## MgGeB2O6 in R-3
DFT-r2SCAN results
modulus of elasticity in shear: 107 GPa
E: 265 GPa

## chalcopyrite AlAgTe2, temperature: 600
Boltzmann equation in r2SCAN+rVV10 results
⟨Γ/ω⟩ (phonon BTE, r2SCAN, 600 K): 6.84 %

## RuCaSi in P4/nmm
DFT-r2SCAN results
calculated Eg: 0.0 eV

## SnCd2SiAs4 in I-4
r2SCAN+rVV10 results
volume: 26 Å³/atom

## Mo4HfSc in F-43m, spin-orbit: if heavy
the Boltzmann equation for a metal (r2SCAN, scaled by Ziman's formula, with PBEsol's spin-orbit correction) results
phonon-limited resistivity at 77 K from the Ziman formula (r2SCAN, including any spin-orbit correction): 2.70 μΩ·cm

## CoK5O2Se in P4/mmm
DFT-HSE06 results
birefringence Δn (λ = 193 nm, HSE06 bands): 0.378
HSE06 refractive index at 193 nm: 1.72

## Pr3AsSe2(105) slab in Immm
DFT-r2SCAN results
surface energy σ: 0.7 J/m^2

## CuBiTe2(11-20) slab in P3m1
r2SCAN+rVV10 results
surface energy σ: 0.4 J/m^2

## Sn4Zr3Sb2 in C2
DFT-r2SCAN results
bulk modulus K: 96 GPa

## Zr2Si in I4/mcm
r2SCAN, quasi-harmonic to first order results
direction-averaged linear expansion coefficient αL(300 K) computed with the r2SCAN functional: 7.1 10⁻⁶/K
linear thermal expansivity α averaged from 300 K to 1000 K using the r2SCAN meta-GGA: 7.7 10⁻⁶/K
thermodynamic Gruneisen parameter γth at room temperature from the r2SCAN meta-GGA: 1.40
constant-volume thermal pressure coefficient at room temperature from the r2SCAN functional: 2.75 MPa/K

## ZnMn7N2 in P4/mmm
DFT-r2SCAN results
maximum local moment m_max: 3.88 Bohr magnetons
saturation magnetisation μ_0M_s: 1.11 T
absolute DOS spin polarization at EF: 37 %
energy of the lowest non-ferromagnetic order relative to the ferromagnetic state: -118 meV per magnetic atom

## AuNa2P in Cmcm
strained cells' levels (r2SCAN, without spin-orbit coupling) results
deformation potential constant E1 for electrons: 1.8 eV

## Al2NbTi3C2 in P3m1
DFT-r2SCAN results
crystallographic density Dx: 4.66 g/cc
energy relative to the most stable decomposition products: 7 meV per atom
cohesive energy Ec: 6.12 eV per atom
density of states at the Fermi level: 0.33 per eV per atom

## PtY4Te in Pnma
DFT-r2SCAN results
transport spin polarisation Pt (negative for minority spin): 0.00 %
min. plasma freq. over all directions: 0.92 eV
highest Drude plasma frequency along any direction: 3.21 eV
electron mean free path–resistivity product λρ_0: 30.7 10⁻¹⁶ Ω m²
best-axis resistivity scaling figure of merit ρ0 × λ: 12.9 10⁻¹⁶ Ω m²
ρλ along the worst axis: 135.5 10⁻¹⁶ Ω m²

## double perovskite WMgBa2O6 in Fm-3m
Boltzmann equation in r2SCAN results
fraction of the phonon thermal conductivity carried by interband tunneling at room temperature (r2SCAN BTE): 4.11 %
ratio of κL in the most conductive direction to that in the least conductive at room temperature (Boltzmann transport, r²SCAN): 1.00
lattice thermal conductivity along the least conductive direction at room temperature (BTE, r2SCAN): 7.60 W/m-K
⟨Γ/ω⟩ (phonon BTE, r2SCAN, 300 K): 1.56 %
mean phonon thermal conductivity at room temperature calculated with the r2SCAN functional: 7.6 W/m-K

## CuY4Te3 in Cmmm
DFT-HSE06 results
formation energy from the elements: -1.2 eV per atom

## V2InO5(100) slab in Cmcm
DFT-r2SCAN results
workfunction: 4.2 eV

## SnZnCuAgTe4(211) slab in I-4
r2SCAN+rVV10 results
surface energy σ: 0.5 J/m^2

## AlGaCr4C2(10-10) slab in P-6m2
DFT-r2SCAN results
surface energy σ: 1.9 J/m^2

## Sr3ScB3O9 in R-3
DFT-r2SCAN results
volume: 12 Å³/atom
measured: volume 12.20 Å³/atom (diffraction)

## Co2Nb3Si in Fd-3m
DFT-r2SCAN results
volume: 14 Å³/atom

## KSrBP2O8 in Cc, (100) surface
DFT-r2SCAN results
surface energy σ: 0.6 J/m^2

## Pd3C(11-23) slab in R-3c
DFT-r2SCAN results
workfunction: 5.0 eV

## stannite Cu2ZnSiTe4 in I-42m
Boltzmann equation in the hybrid HSE06 results
max-to-min anisotropy ratio of the phonon thermal conductivity at room temperature from HSE06 BTE calculations: 1.27
lowest directional lattice thermal conductivity at room temperature from the Boltzmann transport equation with HSE06: 6.09 W/m-K
average phonon broadening relative to mode frequency at room temperature from the BTE with the HSE06 hybrid functional: 1.09 %
Tr(κph)/3 at room temperature at the HSE06 level: 7.2 W/m-K

## Ca3NbO6 in Cmc21
DFT-r2SCAN results
lowest optical phonon frequency at Γ: 82 cm^-1

## CoFe(111) slab in Fd-3m
DFT-r2SCAN results
workfunction: 4.0 eV

## RbY3Te4 in P63/mmc
DFT-PBEsol results
formation energy from the elements: -1.4 eV per atom

## α-Cu3V2O8 in P-1
r2SCAN+U with the gap of HSE06, with independent particles results
optical constant k of the film at 193 nm: 0.92
index of refraction of the film at 193 nm: 2.42

## Zn4OS3 in P-43m
PBEsol, with HSE06's band energies results
ambipolar mobility μa: 59 cm²/Vs

## Rh2MgP(101) slab in Pnma
DFT-r2SCAN results
surface energy σ: 1.5 J/m^2

## Zn2MgTe3 in Cc
DFT-r2SCAN results
lattice thermal conductivity κa at room temperature from r2SCAN BTE calculations: 12.47 W/m-K
κL along b at room temperature (r2SCAN, phonon BTE): 11.74 W/m-K
lattice thermal conductivity along the c axis at room temperature (BTE, r2SCAN): 12.26 W/m-K
κ-weighted median phonon MFP (r2SCAN, BTE, 300 K): 400.6 nm
κL (avg., isotopically pure, 300 K, r2SCAN-BTE): 12.36 W/m-K
τ_4ph⁻¹/τ_tot⁻¹ for heat-carrying modes (r2SCAN-BTE, T = 300 K): 18.2 %

## GeSb4S4 in P-3m1
optB86b-vdW results
volume: 25 Å³/atom